At the r²SCAN level, β-brass (ZnCu) shows a calculated bandgap energy of 0.00 eV. In experiments on it, the band gap is 0 eV (metallic, no gap).

At the PBEsol level, LiBiPb2O6 (#146) ((0001)-plane biaxial strain: -1.5%) shows a strain perpendicular to the (0001) plane of 1.376 %.

According to PBEsol, LaFeNi4 (#187) has a net magnetic moment μ of 0.62 Bohr magnetons per atom.

At the PBE level, Ga5AlN6 (#8) (pressure: 2.5 GPa) shows a lattice parameter a of 11.75 Å, a unit-cell parameter b of 3.188 Å, a lattice constant c of 7.576 Å, a ρ of 5.573 g/cm³, a mean NN distance of 1.936 Å and a shortest Ga nearest-neighbour distance of 1.948 Å.

According to HSE06, a nanosheet of CuZn2I6 (remark: doubtful: the k-mesh, or the interpolation on it, may be too coarse) has a net magnetic moment μ of 0.04 Bohr magnetons per atom.

At the MS2 level, YbReMnSb2 (#156) (pressure: 2 GPa) shows a volume of 21.5 Å³/atom.

According to Stillinger-Weber (force field), Zn2SSe (R3m) (-0.8% uniaxial strain along [0001]) has a volume of 21.4 Å³/atom.

According to optB88-vdW, ordered MoS0.5Se1.5 (#164) has a volume of 20.8 Å³/atom.

At the RPBE level, Pb3Zn3SSe5 (P3m1) shows a conduction-band effective mass of 1.15 m_0.

At the PBEsol level, MoAlGe (P3212) (-1.2% biaxial strain in the (0001) plane) shows a D(E) averaged from about 0.2 eV below to about 0.2 eV above E_F of 0.574 states/eV per atom, an E_strain of 5.413 meV atom⁻¹ and a mean in-plane stress σ_∥ (positive = tensile) of -4.878 GPa.

At the PBEsol level, In2AlBi3 (P3m1) (on the lattice of In2AlSb3) shows an elastic tensor component C33 of 86.15 GPa, an elastic tensor component C44 of 14.55 GPa, a Hill-averaged Poisson ratio of 0.370, a polycrystalline longitudinal sound velocity of 3.241 km/s, a shear sound speed (polycrystalline) of 1.472 km/s and a θ_D from the mean sound velocity of 154.3 K.

According to SevenNet-l3i5 (machine-learned potential), CuGaS2 (P63/mmc) has a lowest optical-branch frequency at the BZ center (negative for an imaginary mode) of 16.30 cm^-1.

According to PBEsol, GeTi2O6 (#5) (in the HfTi2O6 lattice) has a lowest optical-branch frequency at the BZ center (negative for an imaginary mode) of 115.7 cm^-1, an orientationally averaged electronic relative permittivity ε_r,∞ of 3.303 and a static refractive index n(0) averaged over directions of 1.817.

At the PBEsol level, Na3In (I4/mmm) (at 4 GPa) shows a lattice parameter a of 4.546 Å, a lattice constant c of 9.255 Å, a ρ of 3.191 g/cm³, a mean NN distance of 3.215 Å, a shortest Na nearest-neighbour distance of 3.215 Å and a largest Na–ligand distance in the first coordination shell of 3.243 Å.

According to r²SCAN, KSrNb2O6 (#123) has a heat of formation of -3.03 eV per atom.

At the PBEsol level, TaAs2 (#12) ((010)-plane biaxial strain: +0.8%) (remark: without LO-TO splitting) shows an ω_max(Γ) of 271 cm^-1. In experiments on unstrained TaAs2 (monoclinic, C2/m), the highest zone-centre phonon is 286.3 cm⁻¹ (single crystal, 10 K, polarized Raman scattering).

According to PBE, Co2VSi (Fm-3m) has a heat of formation of -0.43 eV per atom.

According to PBE, CaMnTe2 (C2/m) (-2.25% uniaxial strain along [010], other dimensions held) has a largest single-site spin moment (m_max) of 4.237 μ_B, an E_strain of 3.693 meV atom⁻¹ and a σ (uniaxial, tension positive) of -1.824 GPa.

According to MACE-MPA-0 (machine-learned potential), TaSiC2 (P3m1) has an elastic tensor component C44 of 41.48 GPa, a Hill-averaged Poisson ratio of 0.356, a polycrystalline longitudinal sound velocity of 5.597 km/s, a shear sound speed (polycrystalline) of 2.644 km/s and a θ_D from the mean sound velocity of 381.0 K.

At the r²SCAN level, CaGe (#63) shows a D(E) averaged from about 0.2 eV below to about 0.2 eV above E_F of 0.367 states/eV per atom and a mean Fermi speed of 4.411 10⁵ m/s.

According to PET-OMat-S (machine-learned potential), GeSiN2O (#4) ((001)-plane biaxial strain: -2.4%) has a volume of 12.7 Å³/atom.

According to LDA, Nb2W (#69) has a D(E) averaged from about 0.2 eV below to about 0.2 eV above E_F of 0.882 states/eV per atom and a mean Fermi speed of 5.814 10⁵ m/s.

At the GW (G₀W₀@LDA) level, tetragonal BaTiO3 shows a calculated minimum direct band gap of 3.938 eV. Measurements on it find a smallest direct gap of 3.13 eV (tetragonal, single crystal, 298 K, from k^2 extrapolation, optical absorption edge).

At the PBEsol+D3 level, alpha-LiAlO2 (R-3m) (+1.2% biaxial strain in the (0001) plane) shows a volume of 8.1 Å³/atom. Experiment gives unstrained LiAlO2 (P41212) a volume of 10.43 Å³/atom (345 K, diffraction).

According to PBE, Ag5AuSn2 (#25) has a heat of formation of -0.04 eV per atom.

At the r²SCAN level, SnSi7 (P3m1) (-1% biaxial strain in the (0001) plane) shows a strain perpendicular to the (0001) plane of 0.362 %.

At the SevenNet-l3i5 (machine-learned potential) level, Ge4Si3C (P3m1) shows a volume of 19.4 Å³/atom.

According to r²SCAN, CaSc2Si2 (#99) (remark: doubtful: the gap is so narrow that the bands may be inverted) has an orientationally averaged effective hole mass (harmonic average) of 0.500 m_0.

According to rVV10, rutile-type ZrO2 has a calculated minimum direct band gap of 3.574 eV. When ZrO2 (monoclinic, P21/c) is measured, the smallest direct gap is 5.3 eV (electron energy loss spectroscopy).

At the PBE level, Ni4Bi3Sb (#164) (P-3m1 configuration, 50% heteroatomic pairs) (remark: doubtful: it includes the strain energy of another functional's geometry) shows a heat of formation of -0.07 eV per atom.

According to PBEsol, hexagonal NbSi2 ((0001)-plane biaxial strain: -3.6%) has a volume of 13.6 Å³/atom. Measurements on unstrained NbSi2 (P6222) find a volume of 14.60 Å³/atom (diffraction).

At the PBE level, Co2HfGa2 (#139) shows a D(E) averaged from about 0.2 eV below to about 0.2 eV above E_F of 0.542 states/eV per atom.